First-principles data

Crystal & Symmetry & System & Theory & Remark & Result & measured \\
\hline
ScAu2FeO4 & C2/m, No. 12 & -1% biaxial strain in the (001) plane & PBE0 & - & magnetic moment per atom 0.00 μ_B/atom & - \\
Ta2O5 & I4/mmm & at 5 GPa & DFT-PBE & - & volume 18.4 Å³ per atom & Ta2O5 (Pmmm) at ambient pressure: volume 12.73 Å³/atom (diffraction) \\
SrCoPO2 & P4/mmm, No. 123 & - & DFT-PBEsol & - & ΔHf -0.83 eV per atom & - \\
Y3TlP4 & Pm-3m, No. 221 & - & PET-MAD-S 1.6 (machine-learned potential) & - & volume 23.3 Å³ per atom & - \\
cobalt (Co) & Fm-3m, No. 225 & -1.5% uniaxial strain along [110], other dimensions held & DFT-PBEsol & - & mean density of states in a window of roughly ±0.2 eV centred on EF 1.127 states/eV per atom; average vF 3.768 10⁵ m/s; spin polarisation of the electronic states near the Fermi level -73.23 %; highest spin moment of any atom 1.603 μB; energy difference ΔE with respect to the unstrained lattice 3.566 meV per atom; uniaxial tensile stress (negative in compression) -7.226 GPa & Co (cubic close-packed (fcc), nanocrystalline, Fm-3m): ordered moment 1.8 μB (film, 21.6 nm, for Co, 300 K, SQUID magnetometry) \\
LiCo6N4 & P-6m2, No. 187 & - & DFT-PBEsol & doubtful & ΔHf -0.01 eV per atom & - \\
Ba2WReO6 & Fm-3m, No. 225 & - & CHGNet 0.3.0 (machine-learned potential) & - & volume 14.2 Å³ per atom & - \\
FeRu & P4/mmm, No. 123 & - & MACE-MPA-0 (machine-learned potential) & - & softest optical mode frequency at q = 0 (negative if unstable) 148.2 1/cm & - \\